Computed values

crystal & symmetry & case & functional & remark & atomic volume [Å3/atom] & experiment \\
\hline
Mg$_2$Sb$_2$O$_7$ & No. 12 & - & HSEsol & - & 13.4 & - \\
IrSF & No. 156 & - & optPBE-vdW & - & 16.2 & - \\
InAu2Sb & Pmmm & - & DFT-r2SCAN & - & 23.0 & - \\
Ti$_3$Nb$_3$Al$_2$C$_4$ (titanium niobium aluminum carbide) & No. 156 & - & DFT-r2SCAN & - & 13.0 & - \\
Bi$_3$AsSe$_6$ & No. 160 & (0001) plane strained biaxially by +1% & rVV10 & - & 28.7 & - \\
ordered In$_{0.5}$Ga$_{0.5}$S & No. 140 & - & DFT-HSE06 & - & 23.2 & - \\
ZnBeSe$_2$ (zinc beryllium selenide) & No. 122 & - & PET-MAD-S 1.6+D3(BJ) (machine-learned potential) & - & 19.4 & - \\
Hg4S3Se & Cm & - & r2SCAN+rVV10 & - & 26.4 & - \\
Ca$_3$GaO (calcium gallium oxide) & No. 221 & (001) plane strained biaxially by +0.8% & DFT-r2SCAN & doubtful: the k-mesh, or the interpolation on it, may be too coarse & 22.0 & - \\
SnCSi$_6$ & No. 111 & - & DFT-PBEsol & - & 18.5 & - \\
Pt$_5$GaP (platinum gallium phosphide) & No. 123 & -4.5% uniaxial strain parallel to [110] & HSEsol & - & 14.3 & - \\
NaCu2VSe4 & P-42m & - & HISS+SOC & - & 28.6 & - \\
YZrInGa intermetallic & No. 99 & - & DFT-r2SCAN & - & 22.1 & - \\
CS$_2$ & No. 167 & pressure: 4 GPa & HSE06+D3(BJ) & - & 19.8 & - \\
CrCu$_3$ intermetallic & No. 225 & - & MS-PBEl & not the ground state & 12.4 & - \\
ordered Si$_{0.5}$Ge$_{0.5}$S$_2$ & No. 88 & - & rVV10 & - & 22.0 & - \\
B3 MgTe & - & - & PBEsol+D3(BJ)-ATM & - & 32.3 & MgTe (P63mc): volume 33.00 Å³/atom (diffraction) \\
Na2CdO2 & I4/mmm & - & DFT-r2SCAN & - & 15.2 & - \\
ordered In$_{0.25}$Al$_{0.75}$P$_{0.25}$Sb$_{0.75}$ & No. 160 & -3% uniaxial strain parallel to [11$\bar{2}$0] & AM05 & - & 28.0 & - \\
anatase-type SnO$_2$ & - & - & DFT-PBEsol & - & 13.8 & SnO2 (P42/mnm): volume 11.97 Å³/atom (diffraction) \\
AuCuInGaTe$_4$ & No. 82 & - & r2SCAN+rVV10+SOC & - & 29.6 & - \\
BaMg$_2$As$_2$ (barium magnesium arsenide) & No. 139 & - & DFT (LDA) & - & 24.3 & - \\
Ir$_5$Cd intermetallic & No. 123 & - & DFT-r2SCAN & - & 15.0 & - \\
PtAg$_5$ intermetallic & No. 123 & - & PET-MAD-S 1.6 (machine-learned potential) & - & 17.0 & - \\
Bi2OS2 & P4/nmm & +1.5% biaxial strain in the (110) plane & r2SCAN+D3(BJ) & - & 22.2 & - \\
TiMnCoSn & F-43m & +1.5% biaxial strain in the (001) plane & LAK & - & 14.5 & - \\
SiSn & Cm & at 6 GPa & PBEsol+D3(BJ) & - & 24.1 & - \\
In2AlP2As & P-3m1 & - & PET-MAD-S 1.6 (machine-learned potential) & - & 19.8 & - \\
Ti$_4$Cu intermetallic & No. 139 & - & r2SCAN+SOC & - & 16.1 & - \\
LaZn$_3$In intermetallic & No. 107 & - & SevenNet-l3i5 (machine-learned potential) & - & 21.8 & - \\
V2MoZn & Immm & - & DFT-HSE06 & - & 13.8 & - \\
SnPb$_3$Ge$_4$ (tin lead germanide) & No. 156 & - & DFT-PBEsol & - & 30.6 & - \\